Simulation summary

r2SCAN meta-GGA gives Al4CO4 [Cmc21, #36] (+2% uniaxial deformation along [010]) a mean atomic volume of 12.5 A^3/atom. Measurements on unstrained Al4CO4 (Cmc21) find a volume of 12.46 Å³/atom (diffraction).
r2SCAN+D3(BJ) gives ordered TiI0.5Cl0.5Br2 [Pm, #6] a mean atomic volume of 29.2 A^3/atom.
SCAN0 gives Li2AcGaSe3S [Cm, #8] a mean atomic volume of 22.9 A^3/atom.
r2SCAN meta-GGA gives ZrCu2Ga [Fm-3m, #225] a mean atomic volume of 14.8 A^3/atom.
PET-MAD-S 1.6 (machine-learned potential) gives ordered Ga0.25Al0.75P0.5As0.5 [Pmm2, #25] (under 1.5 GPa pressure) a mean atomic volume of 21.2 A^3/atom.
vdW-DF-cx predicts that L12 Ni3Sn [Pm-3m, #221] has a mean atomic volume of 12.5 A^3/atom. Experiment gives Ni3Sn (Pm-3m) a volume of 13.03 Å³/atom (diffraction).
MACE-MPA-0 (machine-learned potential) gives CaMgZn2Al [I-4m2, #119] a mean atomic volume of 21.0 A^3/atom.
r2SCAN+D3(BJ)-ATM predicts that chalcopyrite ZnSnN2 [I-42d, #122] has a mean atomic volume of 13.4 A^3/atom.
r2SCAN meta-GGA predicts that BaAgBiTe3 [P21/m, #11] has a mean atomic volume of 35.1 A^3/atom.
MACE-MPA-0+D3(BJ) (machine-learned potential) gives ordered Cd0.8Hg0.2Se [R3m, #160] (under 2 GPa pressure) a mean atomic volume of 27.9 A^3/atom.
PET-MAD-S 1.6 (machine-learned potential) gives CdTe [P42/mnm] a mean atomic volume of 37.0 A^3/atom. When CdTe (F-43m) is measured, the volume is 34.01 Å³/atom (diffraction).
r2SCAN+rVV10 predicts that YZrB4 [P6/mmm, #191] (superlattice with a 2 + 2 repeat) has a mean atomic volume of 11.1 A^3/atom.
MS-B86bl gives CaPbCdO2I2 [Cm, #8] a mean atomic volume of 26.6 A^3/atom.
DFT (PBEsol) gives LaLuO3 [P-6m2, #187] a mean atomic volume of 19.6 A^3/atom.
DFT (PBEsol) predicts that CaAl2As2 [R-3m, #166] has a mean atomic volume of 22.9 A^3/atom.
HSE06 hybrid DFT predicts that Al2Sn2SeS3 [Fmm2] has a mean atomic volume of 24.6 A^3/atom.
DFT (PBEsol) predicts that Ga3AsBi2 [I-4m2] has a mean atomic volume of 28.5 A^3/atom.
PET-OMat-S (machine-learned potential) gives BeCu2GeTe2Se2 [C2, #5] a mean atomic volume of 23.4 A^3/atom.
SevenNet-0 (machine-learned potential) gives NaBaTi2O6 [P4/mmm, #123] a mean atomic volume of 12.5 A^3/atom.
r2SCAN+rVV10 predicts that PbHg2Zn2Se5 [I-4m2, #119] has a mean atomic volume of 27.8 A^3/atom.
PET-MAD-S 1.6+D3(BJ) (machine-learned potential) predicts that ZnSb2Se [R3m, #160] has a mean atomic volume of 28.3 A^3/atom.
r2SCAN meta-GGA predicts that RbMgAuSe2 [Cmme, #67] has a mean atomic volume of 28.6 A^3/atom.
r2SCAN+rVV10 predicts that CaZrN2 [R-3m, #166] has a mean atomic volume of 13.2 A^3/atom.
rMS-RPBEl predicts that LaCu2BiO2Se2 [P4mm, #99] (biaxially strained by +0.5% in the (100) plane) has a mean atomic volume of 18.0 A^3/atom.
DFT (PBEsol) gives CdPtAgAu5 [Immm, #71] a mean atomic volume of 16.9 A^3/atom.
DFT-LDA predicts that TaV2S5Se [P3m1, #156] (remark: doubtful) has a mean atomic volume of 16.9 A^3/atom.
rigid-ion Morse (force field) gives Mg3Zn3SnO8 [C2/m, #12] a mean atomic volume of 10.4 A^3/atom.
DFT (PBEsol) predicts that MgZn2Te3 [P3m1] has a mean atomic volume of 29.6 A^3/atom.
DFT (PBEsol) predicts that ordered Rb0.5Na0.5SbS2 [C2, #5] has a mean atomic volume of 28.1 A^3/atom.
HSE12s gives Ca4CuAu3Ga2 [Cm, #8] a mean atomic volume of 23.1 A^3/atom.
rMS-RPBEl predicts that MoSi2-type Ti2Pd has a mean atomic volume of 16.1 A^3/atom. Measurements on it find a volume of 16.00 Å³/atom (diffraction).
DFT-LDA predicts that ordered ZnS0.5Se0.25Te0.25 [C2/m, #12] has a mean atomic volume of 17.8 A^3/atom.